Simulation summary

r²SCAN predicts that tetragonal Cd$_{4}$Pt$_{3}$Na in P4/mmm has a G of 36 GPa and a Young's modulus (Y) of 98 GPa. PBE predicts that Na2CrO4-type CoLiPO$_{4}$ has a calculated E$_{g}$^dir of 0.41 eV. In the lab, CoLiPO4 (Pnma) shows an optical gap of 4.6 eV (powder, main absorption edge in diffuse reflectance). PBEsol gives monoclinic Al$_{2}$SrO$_{4}$ (compare: elements) a V$_{0}$ (PBEsol) of 13.62 Å3/atom and a formation energy calculated with the PBEsol functional of -3.083 eV per atom. Experiment gives it a volume of 13.71 Å³/atom (diffraction) and a formation enthalpy of -2338.9 kJ/mol (298 K). r²SCAN gives Ti2Ni2In in P4/mbm an atomic volume of 14.7 Å3/atom. r²SCAN+U gives monoclinic Ga$_{4}$MnO$_{8}$ in C2/m (remark: the magnetic order is undecided) a largest atomic magnetic moment of 2.61 Bohr magnetons, a saturation magnetization of 0.25 T and a ferromagnetic stabilization energy relative to the lowest competing magnetic order of 0.0 meV per magnetic atom. r²SCAN+rVV10 gives CsTl2NbSe4 in I-42m a crystallographic density D$_{x}$ of 5.94 g/cm3, a ΔE vs. competing phases of 12 meV per atom and a cohesive energy of 3.79 eV per atom. r²SCAN+rVV10 gives monoclinic Sn$_{2}$Hf$_{5}$Te$_{2}$Se$_{10}$ in Pm a net magnetization of 0.00 μB per atom. r²SCAN+rVV10 predicts that CsNa2TaS4 in Ama2 has a net magnetization of 0.00 μB per atom. r²SCAN predicts that orthorhombic FeNbP in Pnma has a bulk modulus B of 266 GPa. r²SCAN predicts that orthorhombic RhLuGe in Pnma has a crystallographic density D$_{x}$ of 10.91 g/cm3, a ΔE vs. competing phases of -38 meV per atom, a cohesive energy of 5.59 eV per atom and a density of states at the Fermi level of 0.34 per eV per atom. r²SCANh gives monoclinic VSn$_{3}$Sr$_{4}$O$_{12}$ in P2$_{1}$ a calculated band gap of 2.28 eV. r²SCAN gives monoclinic Pb$_{2}$SrBa$_{2}$O$_{7}$ in Cc a crystallographic density D$_{x}$ of 7.44 g/cm3, a ΔE vs. competing phases of 14 meV per atom and a cohesive energy of 4.71 eV per atom.